crystal  symmetry  case  functional  remark  volume [Å³/atom]  measured
ZnSnN2  R3m  at 9 GPa  DFT (PBEsol)  -  12.8  -
ordered Ba$_{0.25}$Ca$_{0.75}$O  C2/m  -  PBE+D3(BJ)  -  15.9  -
MoTaSe$_{4}$  P$\bar{6}$m2  at p = 1.5 GPa  rev-vdW-DF2  -  20.6  -
corundum V$_{2}$O$_{3}$  -  -  RPBE  -  10.0  volume 9.86 Å³/atom (diffraction)
Bi2Te  P-3m1  +1.5% biaxial strain in the (0001) plane  PBE+D3  -  34.5  -
ordered In$_{0.5}$Ga$_{0.5}$S$_{0.125}$Se$_{0.875}$  Pm  +1.2% strain applied along the [010] axis  r2SCAN+D3(BJ)  -  26.8  -
TiO$_{2}$  P3$_{2}$21  -0.8% (0001) biaxial strain  rev-vdW-DF2  -  18.6  unstrained TiO2 (P42/mnm): volume 10.39 Å³/atom (300 K, diffraction)
ordered In$_{0.75}$Ga$_{0.25}$N  C2/m  +0.8% (001) biaxial strain  GFN1-xTB (tight binding)  -  13.5  -
ordered Mg$_{0.5}$Zn$_{0.5}$O  C2/m  -  MACE-MPA-0 (machine-learned potential)  -  9.9  -
ordered In$_{0.5}$Ga$_{0.5}$N  P3m1  -  DFT (PBEsol)  -  13.4  -
Fe9NiSn2  Cmmm  -  DFT (PBEsol)  -  12.5  -
YInN2  P4/nmm  -  r2SCAN meta-GGA  -  13.7  -
HfPbO$_{4}$  P$\bar{4}$m2  at p = 5 GPa  DFT (PBEsol)  -  11.6  -
NiFeSe2  P-4m2  -  rev-vdW-DF2  not the ground state  17.9  -
TaW$_{2}$  Fmmm  -2.4% (001) biaxial strain  EAM (force field)  -  16.0  -
VNbO4  P-4m2  at 6 GPa  DFT (PBEsol)  -  9.5  -
NiAs-type CrTe  -  +2.4% (11$\bar{2}$0) biaxial strain  r2SCAN meta-GGA  -  24.3  unstrained CrTe (P63/mmc): volume 21.31 Å³/atom (diffraction)
RuCo3Si8  R-3m  at 2 GPa  r2SCAN meta-GGA  -  12.9  -
AlSb  F-43m  -  DFT-LDA  -  28.4  volume 28.86 Å³/atom (diffraction)
ScBi$_{2}$FeO$_{6}$  R3  +1.2% strain applied along the [0001] axis  DFT (PBEsol)  -  13.0  -
W$_{4}$N$_{3}$  I4/mmm  -  SevenNet-0 (machine-learned potential)  -  11.3  -
ordered Zr$_{0.5}$Ti$_{0.5}$Mo$_{2}$N$_{3}$  P$\bar{3}$m1  -  DFT (PBE)  -  10.4  -
zinc-blende ZnS  F$\bar{4}$3m  +2% strain applied along the [111] axis  PW91  -  20.7  unstrained ZnS (F-43m): volume 19.78 Å³/atom (diffraction)
TiZr$_{2}$NbSi$_{4}$  Pmmm  -  PET-OMAD-S (machine-learned potential)  -  16.2  -
Ca$_{3}$Ga  Fm$\bar{3}$m  -  DFT (PBEsol)  -  29.1  -
ordered Sn$_{0.5}$Ge$_{0.25}$Si$_{0.25}$O$_{2}$  R3m  -  MACE-MPA-0+D3(BJ) (machine-learned potential)  -  24.0  -
ordered Sn$_{0.25}$Ge$_{0.25}$Si$_{0.5}$O$_{2}$  Imm2  at p = 5 GPa  DFT (PBEsol)  -  9.2  -
HfSi$_{2}$N$_{4}$  R3m  -2% (11$\bar{2}$0) biaxial strain  GFN1-xTB (tight binding)  -  9.9  -
ordered Ge$_{2}$Sn$_{0.5}$Si$_{0.5}$N$_{4}$  R3m  -  PET-OMat-S+D3(BJ) (machine-learned potential)  -  10.3  -
zinc-blende SiGe  F-43m  -  SevenNet-0 (machine-learned potential)  -  21.9  -
Al$_{4}$C$_{2}$Ge  R3m  at p = 6 GPa  DFT (PBE)  -  13.8  -
Ir$_{3}$NiSi$_{4}$  Pm  -  DFT (PBEsol)  -  13.7  -